Calculated properties

CSn₇ (P4̄3m) by LDA => electronic density of states near the Fermi level (within about 0.4 eV) 0.354 states/eV per atom
InGaO₃ (R3̄) by SevenNet-l3i5 (machine-learned potential) => volume per atom 11.6 A^3/atom [experiment: InGaO3 (P63/mmc): volume 11.42 Å³/atom (diffraction)]
MoW₂TaSe₈ (Pmm2), Va_W[0] center (site 1 of 2), 24-atom cell, from the pure elements by PET-OMat-S (machine-learned potential) (remark: doubtful: it includes the strain energy of another functional's geometry) => energy of formation 3.68 eV
orthorhombic NiGe, (010) facet, 6.9 Å film by LDA => electronic density of states near the Fermi level (within about 0.2 eV) 0.495 states/eV per atom
BiAsFeAlO₆ (R3) by PBE (remark: doubtful) => harmonic mean of the directional hole effective masses 1.656 m0
Nb₂TaC₃ (P2/m), Ti_Ta center, 1 in 4 by r²SCAN+SOC => electronic density of states near the Fermi level (within about 0.4 eV) 0.335 states/eV per atom
β-Ag₂Te (P2₁/c), (010) facet, 8.8 Å film by LDA => electronic density of states near the Fermi level (within about 0.2 eV) 0.097 states/eV per atom
Zn₃S₂Se (Imm2) by PBEsol => volume per atom 20.2 A^3/atom
AlCoRuTa (P4mm), (110) facet, 4.4 Å film by revPBE (remark: doubtful: it includes the strain energy of another functional's geometry) => surface energy σ 1.86 J/m2
Pb₄SSe₂Te (Cm), isolated sheet, 1 layer by WC (remark: doubtful) => ionization energy 4.54 eV
AlAgCl₄ (C2/m), isolated sheet, 1 layer by LDA => ionization energy 6.47 eV
BaMgGe (P4/nmm), (100) surface, 6.9 Å film by PBE => work function Φ 3.11 eV
B2 RuHf (Pm3̄m), (110) facet, 11.4 Å film by revPBE (remark: doubtful: it includes the strain energy of another functional's geometry) => surface energy σ 2.14 J/m2
NiFeAs₄ (R3̄m), (112̄0) facet, 4.1 Å film by LDA (remark: doubtful: it includes the strain energy of another functional's geometry) => surface energy σ 0.89 J/m2
Zr₈S₁₂TeSe₃, isolated sheet by PBEsol => mean nearest-neighbour (NN) spacing 2.565 angstrom, separation of the outermost nuclei along the surface normal 3.356 angstrom, lattice parameter a 12.69 angstrom, unit-cell edge length b 14.65 angstrom, average bond length from Se to its 3 closest atoms 2.681 angstrom, average bond length from Te to its 3 closest atoms 2.899 angstrom
Al₃Cu₂, (0001)-oriented film, about 10 Å thick, with Sn for the outermost Al by PBE (remark: doubtful) => electronic density of states near the Fermi level (within about 0.2 eV) 0.211 states/eV per atom
ordered Sn₁.₅Si₁.₅N₄ (Pm) by r²SCAN => lattice parameter a 8.207 angstrom, unit-cell edge length b 3.142 angstrom, c-axis length 8.231 angstrom
AlCuTi₂ (Pmmm), (110) facet, 9.2 Å film by SevenNet-l3i5 (machine-learned potential) => surface energy σ 1.40 J/m2
Li₃PSe₄ (I4̄2m) by PET-OMAD-S+D3(BJ) (machine-learned potential) (remark: without LO-TO splitting) => highest phonon wavenumber at q = 0 (without LO–TO splitting) 435 1/cm
Mg₃FeS₈ (R3̄), N_S center (next to 1 S), 12.5% N by PBEsol => lattice parameter a 8.033 angstrom, c-axis length 10.15 angstrom, ⟨d_NN⟩ at the dopant site 1.694 angstrom, change in average atomic volume -6.558 %
InNaSe₂ (R3̄m) by MACE-MPA-0 (machine-learned potential) => volume per atom 24.7 A^3/atom [experiment: volume 23.79 Å³/atom (diffraction)]
Cu₂YGe₂ (I4/mmm), (100) facet, 6.0 Å film by PBE => work function Φ 4.14 eV
Cs3OCl (Pnma), (010) surface, 9.0 Å film by MACE-MPA-0 (machine-learned potential) => surface energy σ 0.13 J/m2
nickeline (NiAs), (112̄0) facet, 7.3 Å film by revPBE+SOC => work function Φ 4.79 eV